First-principles data

Crystal; Symmetry; Case; Theory; Remark; Result; expt.
LiPd4HgAl2; R-3m; -; GGA-PBE; -; density of states within about 0.2 eV of the Fermi level 0.365 states/eV per atom; -
WCr3N4; No. 187; -2.4% biaxial strain in the (11-20) plane; SevenNet-0 (machine-learned potential); -; "energy relative to the unstrained cell 13.67 meV/atom; mean in-plane stress, positive in tension -9.673 GPa"; -
Mg2CdZnO4; No. 123; -; GGA-PBE; without LO-TO splitting; highest zone-center phonon frequency 544 cm⁻¹; -
Hf2ZrNbS8; No. 164; -; rev-vdW-DF2; -; calculated band gap 0.00 eV; -
SrPbZr2O6; No. 25; -; GGA-PBE; -; formation energy -2.89 eV per atom; -
MgHgSeTe; Pmm2; -; GGA-PBEsol; -; calculated band gap 0.28 eV; -
AuCuMn2Sb2; No. 8; +0.5% uniaxial strain along [001]; GGA-PBE; -; "density of states within about 0.4 eV of the Fermi level 0.353 states/eV per atom; largest spin moment on one atom 4.063 μB; energy relative to the unstrained cell 0.072 meV/atom; uniaxial stress, positive in tension 0.265 GPa"; -
RuAs4; No. 14; -; PET-MAD-S 1.6 (machine-learned potential); -; bulk modulus 121 GPa; -
GaAlNAs; P3m1; on the lattice of GaAlNP; PBEsol+D3(BJ); -; density of states within about 0.2 eV of the Fermi level 0.071 states/eV per atom; -
delta-molybdenum mononitride; No. 186; -; GGA-PBE; -; density of states within about 0.4 eV of the Fermi level 0.409 states/eV per atom; -
elemental silver; No. 229; -; SevenNet-l3i5 (machine-learned potential); -; volume 18.2 Å³ per atom; Ag (Fm-3m): volume = 16.87 Å³/atom (diffraction)
β-Si3N4; P63/m; -1.5% uniaxial strain along [0001]; PBE+D3; doubtful; mean electron effective mass 0.68 electron masses; Si3N4 (amorphous): electron mass = 0.5 m_e (film, approximate value)
MgCdHfGeO6; No. 146; -; r²SCAN; -; formation energy -2.57 eV per atom; -
rhombohedral sodium niobium oxide; No. 161; -1.5% uniaxial strain along [0001]; GGA-PBE; -; "energy relative to the unstrained cell 1.485 meV/atom; uniaxial stress, positive in tension -2.378 GPa"; -
RuFe2Pd; No. 123; at 8 GPa; GGA-PBE; doubtful; calculated band gap 0.00 eV; -
WReS4; -; sheet, +1% uniaxial strain in its plane, at right angles to a shortest lattice vector; r²SCAN; -; work function 4.49 eV; -